Computed values

r²SCAN+rVV10 predicts that Na2O2·2H2O in C2/m, no. 12 has a crystallographic density Dx of 2.23 g/cm³ and an E_coh of 3.48 eV per atom.
r²SCAN+U predicts that MgMoO4 in C2/m has a net magnetization of 0.00 Bohr magnetons per atom.
r²SCAN+rVV10 predicts that ScI3 in R-3, no. 148 has an exfoliation energy of 12.5 meV/Å².
r2SCAN meta-GGA gives Co3CaO6 in Cm, no. 8 a formation energy from the elements of -1.73 eV per atom.
r2SCAN meta-GGA predicts that SnLuLi in P63mc, no. 186 has a cell volume per atom of 21.8 Å3/atom.
r2SCAN meta-GGA predicts that Nb2Sr3O8 in R-3m, no. 166 has a cell volume per atom of 15.7 Å3/atom.
r2SCAN meta-GGA predicts that Ga4FeY in Pmma, no. 51 (ISPIN = 1) has a formation energy from the elements of -0.36 eV per atom.
r²SCAN+rVV10 gives LaSb2 in Cmce a formation energy from the elements of -1.04 eV per atom. In experiments on it, the formation enthalpy is -276 kJ/mol (300 K, direct-reaction isoperibol calorimetry).